AlTaN₂ in P6₃/mmc by r2SCAN meta-GGA => formation enthalpy -1.4 eV atom⁻¹
SrGdScZrS6 in Pmc21 by r2SCAN meta-GGA => volume 22 Å3/atom
Hf7Sn4C5 in P-3m1, no spin by r2SCAN meta-GGA => formation enthalpy -0.7 eV atom⁻¹
(110)-oriented Rh₂ZnAl surface in Fm3̄m by r2SCAN meta-GGA (remark: on (110), O next to Al, H to Rh) => H₂O dissociation barrier starting from the gas-phase molecule at the r2SCAN level 0.06 eV, dissociation barrier of adsorbed H₂O (r2SCAN) 0.47 eV, transition-state (TS) energy for H₂O splitting at the r2SCAN level 0.06 eV
ZnInGaO4 in P2/m, (001) surface by r2SCAN meta-GGA => ionisation energy 6.9 eV
NiScGa15Sn7O40 in Pm, (010) surface, no spin by r2SCAN meta-GGA (remark: may be polar) => surface formation energy 1.2 J m⁻²
Sc2CuGe in Amm2 by r2SCAN meta-GGA => net magnetic moment μ 0.0 μB per atom
Ti7Sn3O20 in Cmmm by HSE06 hybrid DFT => theoretical direct gap E_g^dir 3.35 eV, bandgap calculated with spin–orbit coupling (SOC) 3.36 eV, volumetric mass density 5.18 g/cc, energy above the lowest-energy combination of other phases 49 meV/atom
Be3N2 in R-3c by r2SCAN meta-GGA => volume 7 Å3/atom [expt.: Be3N2 (Ia-3): volume 6.75 Å³/atom (diffraction)]
ScHfGe in P4/nmm by r2SCAN meta-GGA => modulus of rigidity 54 GPa, Young's modulus (Y) 138 GPa
SrCaCeIrO₆ in P2₁ by r2SCAN+U => volume 14 Å3/atom
(011)-oriented TiNb₂Co₂NiSi₃ surface in Pnma, spin polarization neglected by r2SCAN meta-GGA => surface formation energy 2.7 J m⁻²